With GGA-PBE, we obtain for Al$_5$Cu$_3$ [Pmm2] a lattice parameter along the a axis of 3.793 Å, a lattice parameter b of 5.604 Å and a lattice parameter c of 5.435 Å.
With PET-OMat-S (machine-learned potential), we obtain for Cd3STe2 [Cm] a volume of 32.7 A^3/atom.
When GaN (P63mc) is measured, the band gap is 3.4 eV (wurtzite, optical). Calculations on wurtzite GaN [P6$_3$mc] with GGA-PBE yield a computed lowest direct bandgap of 2.060 eV.
Calculations on HfTi2N3 [P-3m1] with r²SCAN (remark: doubtful: the k-mesh, or the interpolation on it, may be too coarse) yield an electronic density of states near the Fermi level (within about 0.4 eV) of 0.368 states/eV per atom.
Calculations on the (1 0 0) facet of wurtzite-derived ZnSiN$_2$ (10.5 Å thick film) with GGA-PBEsol yield a surface formation energy of 2.09 J/m2.
Calculations on a 2D sheet of 2H-WTe$_2$ (2L) with optB88-vdW yield an electron affinity of 3.64 eV.
Calculations on InCuCoSb [Pmn2$_1$] with GGA-PBE yield an electronic density of states near the Fermi level (within about 0.4 eV) of 0.618 states/eV per atom.
With PBE0, we obtain for GaAl$_2$Sc$_2$YN$_6$ [C2] (remark: doubtful: it includes the strain energy of another functional's geometry) an excess enthalpy over a mechanical mixture of C2 YSc$_4$GaN$_6$ and C2 YAl$_4$GaN$_6$ of 58.83 meV per atom.
Calculations on the (11-20) facet of SnSi$_3$ [P3m1] (d$_{slab}$ = 6.0 Å, hydrogen termination) with GGA-PBE yield an ionization energy of 5.06 eV.
Calculations on the (0 1 0) facet of NbTaO$_5$ [P2$_1$/m] (5.7 Å thick film) with GGA-PBE (remark: doubtful: it includes the strain energy of another functional's geometry) yield a surface formation energy of 0.60 J/m2.
With PET-OMat-S (machine-learned potential), we obtain for a neutral Si interstitial in NiSi$_2$ [Fm-3m] (24-atom host supercell, Si-rich regime) a defect formation energy of 3.97 eV.
Calculations on the (0 0 1) facet of MnP-type PdSi (9.1 Å thick film) with GGA-PBEsol yield a surface formation energy of 1.81 J/m2.
Experiment gives SnO2 (P42/mnm) an electron affinity of 4.5 eV. Calculations on the (0 0 1) facet of alpha-PbO2-type SnO$_2$ [Pbcn] (7.9 Å thick film) with GGA-PBE yield an electron affinity of 6.47 eV.
Calculations on the (0 0 1) facet of MnP-type NiSi [Pnma] (5.6 Å thick film) with SevenNet-0 (machine-learned potential) yield a surface formation energy of 1.37 J/m2.
Calculations on N replacing S (site 4 of 4) in Mo$_3$TaS$_8$ [P-6m2] (doped with 12.5% nitrogen) with r²SCAN+D3(BJ) yield a lattice parameter along the a axis of 3.175 Å, a lattice parameter c of 23.98 Å, a mean dopant-site bond length (CN = 3) of 2.038 Å and a ΔV$_{atom}$/V$_{atom}$ of -4.535 %.
With SevenNet-l3i5 (machine-learned potential), we obtain for CdZnLi$_4$Cl$_8$ [F-43m] an E$_{form}$ of -1.54 eV atom⁻¹.
Calculations on Br replacing Te in GaTlSeTe [R3m] (1 out of 7) with r²SCAN+D3(BJ) (remark: doubtful) yield a lattice parameter c of 25.07 Å.
Calculations on AlGaYN$_3$ [P2$_1$] with GGA-PBE yield a lowest optical phonon frequency at Γ (imaginary shown as negative) of 132.0 cm⁻¹.
With EAM (force field), we obtain for CuAl$_3$ [Pm-3m] a B$_0$ of 184 GPa.
With optB88-vdW, we obtain for the (11-20) facet of AlInAsSb [R3m] (8.6 Å thick film) an ionization energy of 5.04 eV.
Calculations on a sheet of VAsO5 [P-1] (1 layer) with LDA+U yield an electron affinity of 7.00 eV.
Calculations on the (0 0 1) facet of rutile VO$_2$ (7.1 Å thick film) with GGA-PBE yield a mean nearest-neighbor separation of 1.836 Å, a film thickness t from the outermost nuclear positions of 5.668 Å and a minimum distance between any two atoms of 1.771 Å.
With GGA-PBEsol, we obtain for the (1 0 0) facet of D022 Al$_3$Nb [I4/mmm] (7.6 Å thick film) an electron work function of 4.39 eV.
With GGA-PBE, we obtain for the (11-20) surface of CaGa2GeTe [P63mc] (4.2 Å film) an electron affinity of 3.58 eV.